Calculated properties

The (11-20) surface of rhombohedral ordered Si0.5Ge0.25Sn0.25 in R3m (6.1 Å layer with hydrogen surface passivation) was studied in GGA-PBE, where its ionisation energy equals 4.75 eV.

The (010) surface of orthorhombic VHfO4 in Cmmm (9.9 Å thick layer) was studied in GGA-PBEsol, where its electronic density of states near the Fermi level (within about 0.2 eV) equals 0.381 states/eV per atom, its spin polarization ratio near the Fermi energy equals 100 % and its highest spin moment of any atom equals 1.025 μB.

The (0001) surface of dhcp Al in P63/mmc (11.7 Å film) was studied in PW91 (remark: doubtful), where its electronic density of states near the Fermi level (within about 0.2 eV) equals 0.460 states/eV per atom.

rutile-type IrO2 was studied in LDA, where its electronic density of states near the Fermi level (within about 0.2 eV) equals 0.496 states/eV per atom.

A neutral gallium-site vacancy (site 2 of 2) in monoclinic ordered In0.5GaAl0.5O3 in Cm (30 atoms per supercell) was studied in HSE06@PBE, where its computed maximum gap around the Fermi energy equals 1.337 eV, its computed HOMO-LUMO energy gap ΔEHL equals 0.611 eV, its total spin magnetic moment of the cell equals 3 μB and its highest spin moment of any atom equals 0.458 μB.

Within PET-OMAD-S (machine-learned potential), trigonal CdBrI in P3m1 (remark: doubtful: it includes the strain energy of another functional's geometry) is found to have a ΔHf of -0.83 eV/atom.

The (110) surface of cubic PdAsSe in P2_13 (4.3 Å thick layer) was studied in r²SCAN, where its ionisation energy equals 5.07 eV.

Within GGA-PBE, the (110) surface of tetragonal WSi2 in I4/mmm (4.6 Å film) is found to have an E_surf of 2.23 J/m^2.

rhombohedral LuYO3 in R3c was studied in GGA-PBEsol (remark: doubtful), where its ΔHf equals -3.59 eV/atom.

ilmenite-type NbLiO3 was studied in HSE, where its computed band gap equals 5.36 eV. As measured, NbLiO3 (R3c) has a band gap of 4.0 eV (approximate value).

Within MACE-MPA-0 (machine-learned potential), orthorhombic PdPtGeSi in Pmn2_1 is found to have a Hill-averaged shear modulus GH of 50.40 GPa, a Young's modulus (Voigt–Reuss–Hill average) of 135.3 GPa, a Poisson's ratio from the Hill-averaged bulk and shear moduli of 0.343, a polycrystalline longitudinal elastic wave velocity vl of 4.462 km/s, a transverse elastic wave velocity in the polycrystal of 2.183 km/s and a ΘD (elastic) of 291.0 K.

Within HSE03, the (10-10) surface of wurtzite HgTe in P63mc (4.0 Å film) is found to have a computed band gap of 1.44 eV. In experiments on bulk HgTe (F-43m), the band gap is 0 eV (a semimetal, at an unstated temperature).

Within PBE+D3(BJ), monoclinic TeO3 in C2/m is found to have a unit-cell edge length a of 5.220 Å, a unit cell dimension b of 9.033 Å, a c-axis lattice parameter of 5.082 Å, a density ρ of 5.163 g/cm^3, an average distance from each atom to its closest neighbor of 1.971 Å and a lattice angle β of the conventional cell of 109.5 °. In experiments on TeO3 (R-3c), the density is 5.07 g/cm³.

Within r²SCAN, the (110) surface of Heusler AlMn2V (10.1 Å thick layer) (remark: doubtful) is found to have an E_vac − EF of 4.48 eV.

hexagonal Au3La in P6_3/mmc was studied in GGA-PBEsol, where its ΔHf equals -0.65 eV/atom.

Within optB86b-vdW, orthorhombic Al2ScYO6 in Imm2 is found to have a me* of 1.42 m0.

The (11-20) surface of wurtzite AlN in P63mc (9.4 Å film) was studied in GGA-PBE, where its ionisation energy equals 5.82 eV. Experimentally, AlN (P63mc) has an ionisation energy of 9.5 eV (air-exposed epitaxial film, unchanged after sputter and anneal, synchrotron ARUPS).

Substitutional arsenic on the sulfur site (site 2 of 2) in rhombohedral ordered CaHf0.5Zr0.5S3 in R3 (1 out of 18) was studied in GGA-PBE, where its unit-cell edge length a equals 6.819 Å, its c-axis lattice parameter equals 18.00 Å, its doped-site bond distance d_avg, averaged over the 4 nearest neighbours equals 2.900 Å and its volumetric strain based on volume per atom equals 1.179 %.

The (001) surface of PdNiGeSi in P21 (11.1 Å film) was studied in r²SCAN, where its average distance from each atom to its closest neighbor equals 2.369 Å, its film thickness measured between the outermost atomic centers equals 9.877 Å and its shortest interatomic distance equals 2.315 Å.

The (110) surface of Na3Bi in Fm-3m (16.1 Å film) was studied in PET-MAD-S 1.6 (machine-learned potential), where its E_surf equals 0.36 J/m^2.

Within PW91, orthorhombic SnZrSiGeO8 in Pmmm (remark: doubtful: it includes the strain energy of another functional's geometry) is found to have an excess enthalpy over a mechanical mixture of Pmmm Sn2SiGeO8 and Pmmm Zr2SiGeO8 of 0.553 meV per atom.

Within LDA, a neutral magnesium antisite on the zinc site in cubic ordered Mg0.25Zn0.75O in P-43m (vs. pure elements, 32 atoms/cell) (remark: doubtful: it includes the strain energy of another functional's geometry) is found to have an E_f of -2.43 eV.

Within GGA-PBE, a neutral tellurium-site vacancy in cubic CuTe2 in Pa-3 (24 atoms per supercell) is found to have an electronic density of states near the Fermi level (within about 0.4 eV) of 0.595 states/eV per atom.

Within GGA-PBE, Mg2SiO4 in Fd-3m is found to have a ΔHf of -2.80 eV/atom. When Mg2SiO4 (Fd-3m) is measured, the formation enthalpy is -2127 kJ/mol (ringwoodite, 298 K).

The (110) surface of cubic CdS in F-43m (12.6 Å thick layer) was studied in GGA-PBE, where its ionisation energy equals 5.99 eV. In experiments on CdS (phase not stated), the ionisation energy is 6.7 eV (single crystal, (110) face, 1x1 surface).

Within GGA-PBE, the (11-20) surface of CuAl7 in R-3m (4.3 Å film) is found to have an E_surf of 1.00 J/m^2.

Within GGA-PBE, substitutional oxygen on the nitrogen site (next to 6 Ti) in trigonal NbTi2N3 in P-3m1 (1 out of 12) is found to have a unit-cell edge length a of 3.042 Å, a c-axis lattice parameter of 7.519 Å, a doped-site bond distance d_avg, averaged over the 6 nearest neighbours of 2.229 Å and a volumetric strain based on volume per atom of 0.410 %.

The (010) surface of monoclinic RhSi in P2_1/c (9.2 Å thick layer) was studied in LDA, where its E_vac − EF equals 4.83 eV.

A neutral hafnium antisite on the titanium site in a sheet of ordered Hf0.5Ti0.5S2 (vs. pure elements, 36 atoms/cell) was studied in optB86b-vdW (remark: doubtful: it includes the strain energy of another functional's geometry), where its E_f equals -0.89 eV.

Within r²SCAN, Fe substituting for V in Ta2V3Mn in R-3m (1 in 12) is found to have an electronic density of states near the Fermi level (within about 0.4 eV) of 0.628 states/eV per atom.

The (010) surface of monoclinic InAl3AsBi3 in Cm (6.6 Å thick layer) was studied in r²SCAN+rVV10 (remark: doubtful), where its E_vac − EF equals 4.80 eV.

Within r²SCAN+D3(BJ), Nb substituting for Sn in SnZrS2Se2 in P3m1 (1 in 4) (remark: doubtful: the moment doesn't fit the electron count, so bands are partly filled on this k-mesh) is found to have a total spin magnetic moment of the cell of 0.556 μB and a highest spin moment of any atom of 0.213 μB.